Computed values

DFT (r2SCAN) run on Ca2Mg2CuP3 (P63/mmc) (remark: without LO-TO splitting) finished: highest Γ-point phonon frequency = 364 1/cm
r2SCAN with spin–orbit coupling run on Bi₃NbO₇ (#2), conduction electrons finished: thermopower S with 1e+18 carriers/cm³ at 300 K = -670 uV/K, thermopower S with 1e+19 carriers/cm³ at 300 K = -472 uV/K, thermopower S with 1e+20 carriers/cm³ at 300 K = -278 uV/K, thermopower S with 1e+21 carriers/cm³ at 300 K = -97 uV/K
DFT (r2SCAN) run on AgCuPO4 (I-4) finished: highest phonon frequency ω_max = 1038 1/cm, ⟨ωph⟩ = 407 1/cm, ΘD from the first moment of the phonon DOS = 780 K, width of the largest phonon bandgap = 322 1/cm, energy of zero-point lattice vibrations = 75.6 meV atom⁻¹, specific heat at constant volume at 298 K = 0.470 kJ/(kg K)
DFT (r2SCAN) run on Lu₆IrO₁₂ (#148) finished: thermal expansion coefficient along the a axis at 300 K = 7.8 ppm/K, thermal expansion coefficient along the b axis at 300 K = 7.8 ppm/K, linear thermal expansion coefficient along the c axis at 300 K = 7.7 ppm/K
DFT (r2SCAN) run on Bi₃ZrNbO₉ (#4) finished: E_hull = 5 meV atom⁻¹, cohesive energy = 5.43 eV per atom, mass density = 7.95 g/cm³, formation energy E_f calculated with spin–orbit coupling (SOC) = -2.145 eV per atom
DFT (r2SCAN) run on K₂MgH₄ (#139) finished: V/N = 15.5 A^3/atom; vs measured: volume 15.82 Å³/atom (diffraction)
DFT (r2SCAN) run on Ba₆Ru₂ON₆ (#148) finished: average phonon frequency of the Ba atoms = 88 1/cm, average phonon frequency of the Ru atoms = 173 1/cm, average phonon frequency of the O atoms = 261 1/cm, average phonon frequency of the N atoms = 343 1/cm
DFT (r2SCAN) run on Rb2Cd(SeO3)2 (R-3m) finished: maximum polar LO phonon wavenumber = 814 1/cm